First-principles data

We ran r²SCAN on rhombohedral Ca<sub>2</sub>LaTaO<sub>6</sub> (space group R-3) (at 10 GPa) and found that its a-axis lattice constant is 5.830 Å, its c-axis lattice parameter is 13.78 Å, its volumetric mass density is 6.090 g cm⁻³, its average nearest-neighbor distance ⟨d<sub>NN</sub>⟩ is 2.067 Å, its minimum first-shell distance around Ca is 2.247 Å and its longest center-to-vertex distance in the Ca coordination polyhedron is 2.518 Å.

When hexagonal NaAgLiSb (space group P6<sub>3</sub>mc) (-0.5% biaxial strain in the (0001) plane) is calculated with r²SCAN, the a-axis lattice constant is 4.784 Å, the c-axis lattice parameter is 8.804 Å, the volumetric mass density is 4.941 g cm⁻³, the average nearest-neighbor distance ⟨d<sub>NN</sub>⟩ is 2.859 Å, the minimum first-shell distance around Na is 2.904 Å and the longest center-to-vertex distance in the Na coordination polyhedron is 3.675 Å.

When rhombohedral CuAlSn<sub>2</sub>O<sub>6</sub> (space group R3) (at 16 GPa) is calculated with r²SCAN, the a-axis lattice constant is 5.159 Å, the c-axis lattice parameter is 13.11 Å, the volumetric mass density is 6.988 g cm⁻³, the average nearest-neighbor distance ⟨d<sub>NN</sub>⟩ is 1.920 Å, the minimum first-shell distance around O is 1.858 Å and the longest center-to-vertex distance in the O coordination polyhedron is 2.118 Å.

We ran r²SCAN on trigonal GaB<sub>2</sub>P<sub>2</sub>Sb (space group P3m1) (at 5 GPa) and found that its a-axis lattice constant is 3.547 Å, its c-axis lattice parameter is 8.797 Å, its volumetric mass density is 4.765 g cm⁻³, its average nearest-neighbor distance ⟨d<sub>NN</sub>⟩ is 2.092 Å, its minimum first-shell distance around Ga is 2.244 Å and its longest center-to-vertex distance in the Ga coordination polyhedron is 2.312 Å.

We ran r²SCAN on wurtzite BeO (space group P6<sub>3</sub>mc) (-0.75% uniaxial strain along [0001]) and found that its a-axis lattice constant is 2.697 Å, its c-axis lattice parameter is 4.343 Å, its volumetric mass density is 3.035 g cm⁻³, its average nearest-neighbor distance ⟨d<sub>NN</sub>⟩ is 1.644 Å, its minimum first-shell distance around O is 1.644 Å and its longest center-to-vertex distance in the O coordination polyhedron is 1.645 Å. When unstrained BeO (wurtzite, P63mc) is measured, a = 2.698, c = 4.379 Å. When unstrained BeO (α, P63mc) is measured, the density is 3.01 g/cm³.

When Ta2AgF12 (space group P-1) is calculated with r2SCAN+D3(BJ), the a-axis lattice constant is 5.044 Å, the b-axis lattice constant is 5.468 Å, the c-axis lattice parameter is 8.871 Å, the volumetric mass density is 5.386 g cm⁻³ and the average nearest-neighbor distance ⟨d<sub>NN</sub>⟩ is 1.919 Å. In experiments on it, a = 9.044, b = 5.596, c = 5.198 Å (diffraction, on the paper's own axes).

We ran r2SCAN+D3(BJ) on 2H-WSe<sub>2</sub> and found that its a-axis lattice constant is 3.299 Å, its c-axis lattice parameter is 13.07 Å, its volumetric mass density is 9.210 g cm⁻³, its average nearest-neighbor distance ⟨d<sub>NN</sub>⟩ is 2.530 Å, its minimum first-shell distance around W is 2.530 Å and its longest center-to-vertex distance in the W coordination polyhedron is 2.530 Å. Experimentally, it has a = 3.277, c = 12.947 Å (X-ray diffraction) and a density of 9.2 g/cm³ (hexagonal, 298 K).

When hexagonal MoTe<sub>2</sub> (space group P-6m2) is calculated with r2SCAN+rVV10, the a-axis lattice constant is 3.541 Å, the c-axis lattice parameter is 7.834 Å, the volumetric mass density is 6.854 g cm⁻³, the average nearest-neighbor distance ⟨d<sub>NN</sub>⟩ is 2.723 Å, the minimum first-shell distance around Mo is 2.723 Å and the longest center-to-vertex distance in the Mo coordination polyhedron is 2.723 Å. As measured, MoTe2 (P63/mmc) has a density of 7.7 g/cm³.

We ran GGA-PBEsol on monoclinic SrSb<sub>2</sub> (space group P2<sub>1</sub>/m) and found that its a-axis lattice constant is 4.836 Å, its b-axis lattice constant is 4.322 Å, its c-axis lattice parameter is 8.947 Å, its volumetric mass density is 6.032 g cm⁻³, its average nearest-neighbor distance ⟨d<sub>NN</sub>⟩ is 3.074 Å and its mean nearest-neighbour (NN) distance of strontium for a coordination number of 10 is 3.459 Å. When it is measured, a = 4.887, b = 4.28, c = 9.177 Å (experimental cell quoted from ICSD entry 52307, on the paper's own axes).

When W3Ta8Mo (space group Immm) is calculated with r²SCAN, the a-axis lattice constant is 4.597 Å, the b-axis lattice constant is 6.513 Å, the c-axis lattice parameter is 13.76 Å, the volumetric mass density is 16.89 g cm⁻³, the average nearest-neighbor distance ⟨d<sub>NN</sub>⟩ is 2.793 Å and the minimum first-shell distance around W is 2.798 Å.

We ran r2SCAN+D3(BJ) on triclinic InClBr<sub>2</sub> (space group P1) and found that its a-axis lattice constant is 6.588 Å, its b-axis lattice constant is 6.654 Å, its c-axis lattice parameter is 6.664 Å, its volumetric mass density is 4.295 g cm⁻³ and its average nearest-neighbor distance ⟨d<sub>NN</sub>⟩ is 2.613 Å.

When tetragonal AgInAt<sub>4</sub> (space group I-4) is calculated with r²SCAN, the a-axis lattice constant is 6.674 Å, the c-axis lattice parameter is 12.45 Å, the volumetric mass density is 6.366 g cm⁻³, the average nearest-neighbor distance ⟨d<sub>NN</sub>⟩ is 2.863 Å, the minimum first-shell distance around In is 2.850 Å and the longest center-to-vertex distance in the In coordination polyhedron is 2.850 Å.

We ran r²SCAN on orthorhombic Ti<sub>3</sub>Mn (space group Immm) (at 6 GPa) and found that its a-axis lattice constant is 3.011 Å, its b-axis lattice constant is 4.376 Å, its c-axis lattice parameter is 8.845 Å, its volumetric mass density is 5.659 g cm⁻³, its average nearest-neighbor distance ⟨d<sub>NN</sub>⟩ is 2.481 Å and its minimum first-shell distance around Ti is 2.423 Å.

When monoclinic MgBiS<sub>2</sub>I (space group C2/m) is calculated with HSE, the a-axis lattice constant is 13.18 Å, the b-axis lattice constant is 4.018 Å, the c-axis lattice parameter is 9.807 Å, the volumetric mass density is 5.434 g cm⁻³, the average nearest-neighbor distance ⟨d<sub>NN</sub>⟩ is 2.630 Å and the interaxial angle β in the conventional cell is 93.05 deg.

We ran r2SCAN+D3(BJ) on monoclinic InGaSe<sub>2</sub>Te (space group Cm) (-2.25% biaxial strain in the (001) plane) and found that its a-axis lattice constant is 6.817 Å, its b-axis lattice constant is 3.939 Å, its c-axis lattice parameter is 20.23 Å, its volumetric mass density is 5.784 g cm⁻³, its average nearest-neighbor distance ⟨d<sub>NN</sub>⟩ is 2.539 Å and its minimum first-shell distance around Ga is 2.325 Å.

We ran r²SCAN on monoclinic Ti<sub>2</sub>Pd<sub>3</sub> (space group C2/m) and found that its a-axis lattice constant is 8.784 Å, its b-axis lattice constant is 3.744 Å, its c-axis lattice parameter is 6.268 Å, its volumetric mass density is 9.042 g cm⁻³, its average nearest-neighbor distance ⟨d<sub>NN</sub>⟩ is 2.666 Å and its interaxial angle β in the conventional cell is 132.3 deg.